Simulation summary

Compound; Symmetry; System; Theory; Remark; Result; experimental value
Zr4CoPt; I422; -; PET-OMat-S (machine-learned potential); -; "arithmetic mean of the Voigt and Reuss shear moduli 18.31 GPa; Young's modulus (Voigt–Reuss–Hill average) 52.36 GPa; elastic tensor component C11 162.6 GPa; elastic tensor component C12 133.7 GPa; elastic tensor component C13 97.01 GPa; elastic tensor component C33 150.4 GPa"; -
Ta2VRu; P4/mmm; -; PET-OMat-S (machine-learned potential); -; "arithmetic mean of the Voigt and Reuss shear moduli 92.00 GPa; Young's modulus (Voigt–Reuss–Hill average) 242.6 GPa; elastic tensor component C11 348.4 GPa; elastic tensor component C12 166.7 GPa; elastic tensor component C13 152.9 GPa; elastic tensor component C33 359.4 GPa"; -
Mg2GeSiN4; I-4; -; PET-OMat-S (machine-learned potential); -; "arithmetic mean of the Voigt and Reuss shear moduli 87.90 GPa; Young's modulus (Voigt–Reuss–Hill average) 221.8 GPa; elastic tensor component C11 265.7 GPa; elastic tensor component C12 87.25 GPa; elastic tensor component C13 131.5 GPa; elastic tensor component C33 176.1 GPa"; -
Sn3Pb3Se2Te4; Pm; -; PET-OMat-S (machine-learned potential); -; "arithmetic mean of the Voigt and Reuss shear moduli 15.26 GPa; Young's modulus (Voigt–Reuss–Hill average) 39.37 GPa; maximum phonon frequency at Γ (simulation cell) 135.8 cm^-1; νH 0.290; polycrystalline P-wave velocity 2.727 km/s; polycrystalline shear wave velocity 1.484 km/s"; -
MoCoRhAl3; P4/mmm; 1/1 superlattice; SevenNet-l3i5 (machine-learned potential); doubtful: it relaxed to a cell whose proportions differ from the given one's by over 8%; "arithmetic mean of the Voigt and Reuss shear moduli 52.83 GPa; Young's modulus (Voigt–Reuss–Hill average) 144.9 GPa; elastic tensor component C11 277.7 GPa; elastic tensor component C12 104.8 GPa; elastic tensor component C13 171.1 GPa; elastic tensor component C33 238.8 GPa"; -
Ti3Mn3O; P31m; 1/1 superlattice; MACE-MPA-0 (machine-learned potential); -; "arithmetic mean of the Voigt and Reuss shear moduli 33.81 GPa; Young's modulus (Voigt–Reuss–Hill average) 89.96 GPa; maximum phonon frequency at Γ (simulation cell) 372.1 cm^-1; νH 0.331; polycrystalline P-wave velocity 5.227 km/s; polycrystalline shear wave velocity 2.629 km/s"; -
NaSrSb; F-43m; -; GGA-PBEsol; -; "arithmetic mean of the Voigt and Reuss shear moduli 13.91 GPa; Young's modulus (Voigt–Reuss–Hill average) 35.50 GPa; elastic tensor component C11 47.41 GPa; elastic tensor component C12 15.91 GPa; elastic tensor component C44 12.81 GPa; maximum phonon frequency at Γ (simulation cell) 144.5 cm^-1"; -
silicon(IV) selenide; I-42d; -; r²SCAN; -; "arithmetic mean of the Voigt and Reuss shear moduli 17.34 GPa; Young's modulus (Voigt–Reuss–Hill average) 42.14 GPa; elastic tensor component C11 48.21 GPa; elastic tensor component C12 -1.23 GPa; elastic tensor component C13 23.73 GPa; elastic tensor component C33 43.19 GPa"; -
cadmoselite (cadmium(II) selenide); -; -; HSE; -; "arithmetic mean of the Voigt and Reuss shear moduli 16.11 GPa; Young's modulus (Voigt–Reuss–Hill average) 43.70 GPa; elastic tensor component C11 73.52 GPa; elastic tensor component C12 42.57 GPa; elastic tensor component C13 35.65 GPa; elastic tensor component C33 82.19 GPa"; shear modulus = 15 GPa (polycrystal, 298 K), Young's modulus = 42.17 GPa (polycrystal, 295 K, from pulse-echo speeds of sound), C11 = 74.1 GPa (hexagonal, single crystal, constant electric field), C12 = 45.2 GPa (hexagonal, single crystal, constant electric field), C13 = 39.3 GPa (single crystal, 298 K), C33 = 84.3 GPa (hexagonal, single crystal, 298 K)
La2Lu2SiGeO; P4/mmm; 2/2 superlattice; SevenNet-l3i5 (machine-learned potential); -; "arithmetic mean of the Voigt and Reuss shear moduli 33.18 GPa; Young's modulus (Voigt–Reuss–Hill average) 89.09 GPa; νH 0.342; polycrystalline P-wave velocity 4.266 km/s; polycrystalline shear wave velocity 2.088 km/s; Debye temperature from elastic constants 244.8 K"; -
Mo2CoNi; Pmm2; -; PET-OMat-S (machine-learned potential); -; "arithmetic mean of the Voigt and Reuss shear moduli 47.19 GPa; Young's modulus (Voigt–Reuss–Hill average) 132.9 GPa; νH 0.408; polycrystalline P-wave velocity 5.529 km/s; polycrystalline shear wave velocity 2.184 km/s; Debye temperature from elastic constants 313.5 K"; -
ordered Al0.5Ga0.5N; P3m1; 2/2 superlattice; PET-MAD-S 1.6 (machine-learned potential); -; "arithmetic mean of the Voigt and Reuss shear moduli 117.5 GPa; Young's modulus (Voigt–Reuss–Hill average) 292.9 GPa; νH 0.247; Vickers hardness (empirical model) 17.74 GPa; polycrystalline P-wave velocity 8.577 km/s; polycrystalline shear wave velocity 4.973 km/s"; -
Sr2SbBr; R-3m; -; PET-OMat-S (machine-learned potential); -; "arithmetic mean of the Voigt and Reuss shear moduli 11.13 GPa; Young's modulus (Voigt–Reuss–Hill average) 28.31 GPa; elastic tensor component C11 45.25 GPa; elastic tensor component C12 17.25 GPa; elastic tensor component C13 12.00 GPa; elastic tensor component C33 24.14 GPa"; -
FeNi4; I4/m; -; MEAM (force field); -; "arithmetic mean of the Voigt and Reuss shear moduli 83.66 GPa; Young's modulus (Voigt–Reuss–Hill average) 217.5 GPa; elastic tensor component C11 273.3 GPa; elastic tensor component C12 121.5 GPa; elastic tensor component C13 146.8 GPa; elastic tensor component C33 251.5 GPa"; -
Ba3GeO; Pm-3m; -; SevenNet-l3i5 (machine-learned potential); -; "arithmetic mean of the Voigt and Reuss shear moduli 15.70 GPa; Young's modulus (Voigt–Reuss–Hill average) 41.38 GPa; elastic tensor component C11 60.34 GPa; elastic tensor component C12 26.61 GPa; elastic tensor component C44 14.97 GPa; maximum phonon frequency at Γ (simulation cell) 165.7 cm^-1"; -
ordered ZnSe0.25Te0.75; R3m; -; MACE-MPA-0 (machine-learned potential); -; "arithmetic mean of the Voigt and Reuss shear moduli 21.01 GPa; Young's modulus (Voigt–Reuss–Hill average) 54.84 GPa; elastic tensor component C11 80.92 GPa; elastic tensor component C12 33.74 GPa; elastic tensor component C13 26.67 GPa; elastic tensor component C33 86.34 GPa"; -